First-principles data

Within r²SCAN, PbBiCuFe2Se6 (Cm, No. 8) is found to have a max. atomic moment of 3.47 μ_B, a net magnetization of 0.00 T and a ferromagnetic stabilization energy relative to the lowest competing magnetic order of -350 meV per magnetic atom.
Within HSE06, ε-ferric oxide is found to have a max. atomic moment of 3.94 μ_B, a net magnetization of 0.00 T and a ferromagnetic stabilization energy relative to the lowest competing magnetic order of -223 meV per magnetic atom. When Fe2O3 (Pna21) is measured, the ordered moment is 3.9 μB (nanostructure, for Fe, neutron powder diffraction at 200 K) and the saturation moment per atom is 0.09378 μB (nanostructure, 5 K, SQUID magnetometry).